Simulation summary

When GaP2Sb in No. 115 is calculated with PET-OMat-S (machine-learned potential), the volume is 25.2 Å³ per atom.
When Si5Ge3 in P-43m is calculated with SevenNet-0 (machine-learned potential), the volume is 21.5 Å³ per atom.
In experiments on ClCu (P63mc), the volume is 21.25 Å³/atom (diffraction). We ran DFT (PBE) on β-ClCu and found that its volume is 20.1 Å³ per atom.
We ran CHGNet 0.3.0 (machine-learned potential) on Sr2NbTiO6 in P4/mmm and found that its volume is 13.0 Å³ per atom.
We ran DFT (PBE) on Ge2PbSi in No. 156 and found that its volume is 27.3 Å³ per atom.
As measured, unstrained CaRh2O4 (Pnma) has a volume of 10.48 Å³/atom (diffraction). When calcium rhodium oxide (CaRh2O4) in No. 227 (+3% uniaxial deformation along [111]) is calculated with DFT (PBE), the volume is 13.0 Å³ per atom.
When Ag3Cu3AlSn intermetallic in No. 6 (under biaxial strain of +2.4% in the (001) plane) is calculated with DFT (PBE), the volume is 16.4 Å³ per atom.
We ran rigid-ion Morse (force field) on Ge2O8SiZr in No. 65 (under biaxial strain of -0.8% in the (001) plane) and found that its volume is 9.9 Å³ per atom.
We ran DFT (PBE) on Cd2SSe in P63mc (remark: doubtful) and found that its volume is 27.9 Å³ per atom.
We ran PET-OMAD-S (machine-learned potential) on Ge3Se3Sn2Te2 in No. 160 (-1.2% uniaxial deformation along [010]) and found that its volume is 25.3 Å³ per atom.
When Cu2Ag5In3 intermetallic in No. 6 (under an applied pressure of 3 GPa) is calculated with WC, the volume is 17.7 Å³ per atom.
We ran PET-MAD-S 1.6 (machine-learned potential) on AlAs2Ga2Sb in No. 156 and found that its volume is 24.8 Å³ per atom.
We ran DFT (r2SCAN) on barium bismuth niobium oxide (Ba2BiNbO6) in No. 38 (under an applied pressure of 7.5 GPa) and found that its volume is 15.3 Å³ per atom.
We ran PBE+D3(BJ) on Zr4S7Se in P3m1 and found that its volume is 22.1 Å³ per atom.
When Co4GeSi3 in No. 146 (under biaxial strain of -1% in the (0001) plane) is calculated with GFN1-xTB (tight binding), the volume is 11.5 Å³ per atom.
We ran DFT (PBE) on CuIn5S4Se4 in Cmm2 and found that its volume is 27.5 Å³ per atom.
We ran DFT (PBE) on In7GaAs8 in Pm (-0.75% biaxial strain in the (001) plane) and found that its volume is 28.9 Å³ per atom.
When AlGa3P3Sb in No. 156 (under biaxial strain of -1.5% in the (10-10) plane) is calculated with GFN1-xTB (tight binding), the volume is 22.9 Å³ per atom.
We ran DFT (r2SCAN) on CSi4Sn3 in No. 6 (under an applied pressure of 1 GPa) and found that its volume is 21.7 Å³ per atom.
When GeO6Si2 in No. 21 (under biaxial strain of +1.6% in the (001) plane) is calculated with DFT (PBEsol), the volume is 14.7 Å³ per atom.
We ran PET-OMAD-S (machine-learned potential) on CdSeTeZn in No. 156 (+1.6% uniaxial deformation along [11-20]) and found that its volume is 28.3 Å³ per atom.
We ran PET-OMat-S (machine-learned potential) on GeO4Sn in No. 14 and found that its volume is 11.1 Å³ per atom.
When Mn3O6Se in No. 146 is calculated with PET-OMat-S (machine-learned potential), the volume is 11.7 Å³ per atom.
When Bi4S3Te3 in No. 160 (under biaxial strain of +0.5% in the (0001) plane) is calculated with MACE-MPA-0+D3(BJ) (machine-learned potential), the volume is 29.7 Å³ per atom.